LDA run on PbFBr, sheet finished: E_vac − E_VBM = 7.18 eV
r²SCAN run on monoclinic Zr4VCrN6 [C2/m] finished: V-site bond length averaged over the 4 nearest neighbours = 1.923 angstrom
LDA run on triclinic C10H6F6N2O2 [P-1] (remark: doubtful: it includes the strain energy of another functional's geometry) finished: formation energy = -0.81 eV/atom
PBEsol run on TiSn2TaO6 [Fm-3m] finished: average volume per atom = 12.5 Å³/atom
HSE06 run on Ba2CaMgCd2Sb2As2 [Cm] finished: calculated smallest valence-to-conduction band gap at the same k-point = 1.160 eV
SevenNet-0 (machine-learned potential) run on monoclinic MnCoLiAu6 [Cm] finished: frequency of the lowest Γ-point optical mode (negative values denote imaginary frequencies) = 41.41 cm-1
r²SCAN run on rhombohedral Mg2LaBiO6 [R3], ordered R3 structure with 25% unlike-atom pairs finished: average volume per atom = 12.6 Å³/atom
SCAN run on Ge5Si10C [P3m1] finished: electronic DOS in a window of about ±0.4 eV centered on the Fermi energy = 0.057 states/eV per atom
r2SCAN+rVV10 run on trigonal W2Mo2Se3Te5 [P3m1], -3% (0001) biaxial strain (remark: doubtful) finished: reciprocal of the direction-averaged inverse hole effective mass = 0.768 mₑ
r²SCAN run on PtO2 [Pa-3], +2.4% biaxial strain in the (111) plane, other dimensions held finished: strain energy = 21.83 meV/atom, half-trace of the in-plane stress tensor (compression negative) = 14.18 GPa
r2SCAN-L run on hexagonal Hg3PdGa2Al3 [P-62m] finished: average volume per atom = 19.5 Å³/atom
HSE06 run on monoclinic PdCo2Pt5Ni2 [P2/m], uniaxial strain ∥ [100]: -2% finished: magnetization M = 0.90 μ_B/atom
HSE12 run on monoclinic C2H6Zn [P2_1/c], at 4 GPa finished: CBM effective mass = 0.86 mₑ
r2SCAN+D3(BJ) run on La2Ti2O7 [P21] finished: average volume per atom = 12.6 Å³/atom [measured: volume = 12.65 Å³/atom (diffraction)]
TPSSh run on rhombohedral MgCd3STe3 [R3m] finished: calculated band gap Eg = 1.29 eV
PBEsol run on orthorhombic Ba7Y3O2 [Cmmm] finished: electronic DOS in a window of about ±0.4 eV centered on the Fermi energy = 1.489 states/eV per atom, VRH shear modulus G = 12.13 GPa, Hill-averaged Young's modulus = 30.98 GPa, Poisson's ratio νH in the Hill approximation = 0.277, polycrystalline P-wave velocity = 2.824 km/s, polycrystalline shear wave velocity = 1.568 km/s
PET-OMAD-S (machine-learned potential) run on Pd3Au2Ga2 [C2/m], -3% uniaxial strain along [001], other dimensions held finished: strain energy = 8.799 meV/atom, tension-positive uniaxial stress = -6.330 GPa
PBEsol run on tetragonal SrCu2O2 [I4_1/amd], uniaxial strain ∥ [110]: +1.5% finished: reciprocal of the direction-averaged inverse hole effective mass = 0.707 mₑ, strain energy = 0.503 meV/atom, tension-positive uniaxial stress = 0.862 GPa
r2SCAN+rVV10+SOC run on monoclinic C2H4O2SSe [Pc] finished: CBM effective mass = 0.98 mₑ
PBEsol run on rhombohedral Sn3HgZn3S7 [R3m] finished: formation energy = -0.40 eV/atom
MACE-MPA-0 (machine-learned potential) run on orthorhombic In4GaB2As7 [Imm2] finished: formation energy = 0.00 eV/atom
HSE06 run on monoclinic ZrTiSn2S8 [C2/m] finished: calculated band gap Eg = 0.99 eV
rev-vdW-DF2 run on 1T-vanadium disulfide, at 3 GPa finished: average volume per atom = 15.8 Å³/atom
SCAN run on orthorhombic InB4P2As3 [Imm2] finished: electronic DOS in a window of about ±0.2 eV centered on the Fermi energy = 0.092 states/eV per atom
r²SCAN run on tetragonal Co3Ni [P4/mmm] finished: electronic DOS in a window of about ±0.2 eV centered on the Fermi energy = 0.778 states/eV per atom, mean magnitude of the group velocity on the Fermi surface = 3.711 10⁵ m/s, spin polarisation in the vicinity of the Fermi level = -65.18 %, maximum local spin moment = 1.967 μB, M_orb for the most magnetic atomic species = 0.079 μB
rVV10 run on monoclinic InAlTeO2 [Cm] finished: formation energy = -1.50 eV/atom
SevenNet-l3i5 (machine-learned potential) run on tetragonal CdHg2ZnTe4 [I-4] finished: VRH shear modulus G = 13.61 GPa, Hill-averaged Young's modulus = 36.25 GPa, elastic stiffness constant C11 = 46.02 GPa, elastic stiffness constant C12 = 30.44 GPa, elastic stiffness constant C13 = 31.07 GPa, elastic stiffness constant C33 = 46.58 GPa
r²SCAN run on ScPt2Cd [P4/mmm], at 20 GPa finished: lattice parameter a = 3.307 angstrom, lattice parameter c = 5.748 angstrom, density ρ = 14.46 g/cm³, average distance from each atom to its closest neighbor = 2.741 angstrom, minimum distance from Pt to its nearest neighbors = 2.737 angstrom, longest Pt–neighbour distance in the first coordination sphere = 2.906 angstrom
HSE06 run on hexagonal Pd3Ga [P6_3/mmc] finished: calculated band gap Eg = 0.00 eV
rev-vdW-DF2 run on orthorhombic molybdenum(VI) oxide (MoO3) [Cmcm], -0.8% (100) biaxial strain finished: strain energy = 1.250 meV/atom, half-trace of the in-plane stress tensor (compression negative) = -1.532 GPa
AM05 run on orthorhombic YbNiIn2 [Cmcm], uniaxial strain ∥ [010]: -3% finished: electronic DOS in a window of about ±0.2 eV centered on the Fermi energy = 0.408 states/eV per atom
r2SCAN+D4 run on monoclinic selenium monosulfide (SeS) [C2] finished: reciprocal of the direction-averaged inverse hole effective mass = 0.895 mₑ